First-principles data

Calculations on Li3VSe2Te2 [Cmm2] with LAK (remark: doubtful: it includes the strain energy of another functional's geometry) yield a heat of formation of -0.89 eV/atom.
With GGA-PBEsol, we obtain for K₂Li₄BiAs [Pmm2, #25] a lowest Γ-point phonon frequency excluding acoustic modes (imaginary reported as negative) of 61.48 cm^-1.
Calculations on titania [C2/m, #12] with HSE06+BSE yield an Eb (lowest direct exciton) of 0.518 eV, a lowest optically allowed excitonic transition energy of 3.720 eV and a refractive index at 589 nm including excitonic effects of 2.496. As measured, TiO2 (phase not stated) has a refractive index of 2.9 (at 488 nm, 298 K). As measured, TiO2 (rutile, P42/mnm) has an exciton binding energy of 6 meV.
Calculations on Nb₂VMoC₄ [R3m, #160] with r²SCAN yield a density of states N(E) averaged over approximately EF ± 0.2 eV of 0.429 states/eV per atom.
Calculations on Hg4CdSeTe4 [R3m] (on the lattice of Hg4ZnSeTe4) with B3LYP yield a calculated Eg (direct) of 0.231 eV.
Calculations on h-magnesia (under biaxial strain of +1.5% in the (11-20) plane, other dimensions fixed) with TPSSh yield a calculated energy gap of 4.17 eV. In the lab, unstrained MgO (rock salt, Fm-3m) shows a band gap of 7.83 eV.
With GGA-PBEsol, we obtain for MgPbS₂ [C2/m, #12] a lattice constant a of 17.25 Å, a b-axis length of 3.870 Å, a lattice parameter c of 7.951 Å, a density of 5.678 g cm⁻³, an average nearest-neighbor distance ⟨dNN⟩ of 2.670 Å and a β (conventional cell) of 102.3 deg.
With DFT-LDA, we obtain for ordered TiGa₀.₂Al₀.₈ [P4/mmm, #123] an atomic volume of 15.2 Å3/atom.
Calculations on W₃MoS₄O₄ [Pm, #6] with rVV10 yield a calculated Eg (direct) of 0.877 eV.
Calculations on Nb₂H [C222, #21] with r²SCAN yield an electron-phonon resistivity at 300 K of 14.1 uOhm cm.
With SevenNet-0 (machine-learned potential), we obtain for PtPdAgSb [F-43m] a heat of formation of -0.25 eV/atom.
Calculations on Y₂RuZn [P4/mmm, #123] with revTPSS yield an atomic volume of 20.5 Å3/atom.
Calculations on Zr3HfN2 [Amm2] with GGA-PBEsol yield a density of states N(E) averaged over approximately EF ± 0.2 eV of 0.487 states/eV per atom, a Drude plasma energy ħω_p averaged over directions of 4.015 eV and a ⟨ρλ⟩ (orientational average) of 14.22 10⁻¹⁶ Ω m².
Calculations on Zr₆Ag₃Al₂In [Cmmm, #65] with AM05 (remark: doubtful: it includes the strain energy of another functional's geometry) yield a heat of formation of -0.27 eV/atom.
With GGA-PBEsol, we obtain for In₂SiO [I-42d, #122] a B0 of 73 GPa.
With rVV10, we obtain for Zr₂WC₂ [R3m, #160] (in the Ti₂WC₂ lattice) a density of states N(E) averaged over approximately EF ± 0.2 eV of 0.501 states/eV per atom.